DFT results

crystal & space group & case & theory & average volume per atom [A^3/atom] & experiment \\
\hline
Cd3Se2Te & P31m & - & Stillinger-Weber (force field) & 30 & - \\
dipotassium disulfide & P63/mmc, No. 194 & initialized in the wurtzite phase & PET-OMAD-S (machine-learned potential) & 39 & - \\
CaWAs3 & C2/m, No. 12 & - & PBEsol & 24 & - \\
ordered Cd0.5Hg0.5Se0.75S0.25 & Pm, No. 6 & - & SevenNet-0 (machine-learned potential) & 29 & - \\
magnesium pyrovanadate & P-1, No. 2 & - & PBEsol & 12 & volume 12.13 Å³/atom (diffraction) \\
UPdSn & P6/mmm, No. 191 & - & HSE06 & 20 & - \\
FePt2Pd & Pmmm, No. 47 & - & vdW-DF-cx & 14 & - \\
fcc elemental chromium & - & - & ADP (force field) & 13 & volume 12.46 Å³/atom (diffraction) \\